| Crystal | Space group | Case | experiment | Theory | Theoretical band gap [eV] |
|---|---|---|---|---|---|
| Cu₂C | Pnnm | - | - | r2SCAN | 0.00 |
| Sn₅CuO₆ | Pm | - | - | rSCAN | 0.00 |
| Sc2Ge2Te5 | P-3m1 | -2.25% biaxial strain in the (0001) plane | - | r2SCAN+rVV10 | 0.41 |
| GaBiO₄ | P3₁21 | (0001) in-plane biaxial strain of -1.5% | - | HSE06@PBE | 2.33 |
| Cu₃BrI₂ | Cm | chemically ordered, Imm2 | - | HSEsol | 2.27 |
| Nb₂Si₃C₃Sn₂ | R3m | - | - | r2SCAN | 0.00 |
| Lu₂Si₂O₇ (lutetium disilicate) | Fd3̄m | [110] axis strained uniaxially by -1% | unstrained Lu2Si2O7 (C2/m): optical gap = 7.15 eV (10 K, exciton peak in synchrotron VUV luminescence excitation) | HSE06@PBE | 7.18 |
| Pd4GeSi | P-6m2 | at 2.5 GPa | - | WC | 0.00 |
| ScSbSeTe₂ | - | two-dimensional crystal, lattice fixed to that of AsSbSeTe₂ | - | HSE06 | 1.59 |
| Ga₃Al₃PAs₅ | P3m1 | lattice fixed to that of In₃Al₃PAs₅ | - | PBE+D3 | 0.49 |
| Ta2WMoC4 | Amm2 | -1.5% biaxial strain in the (010) plane | - | PBE | 0.00 |
| Rh | Fm-3m | - | band gap = 0 eV (a metal, no gap) | PW91 | 0.00 |
| Mg₂HgTe₃ | I4̄m2 | - | - | revPBE | 1.16 |
| ordered Hg₀.₅Zn₀.₅S₀.₅Se₀.₅ | P3m1 | - | - | r2SCAN | 0.27 |
| In2AlAs3 | P3m1 | - | - | HSE06@PBE | 0.90 |
| ordered SnS₁.₅Se₀.₅ | Cm | (100) in-plane biaxial strain of +1.5% | - | LDA | 0.65 |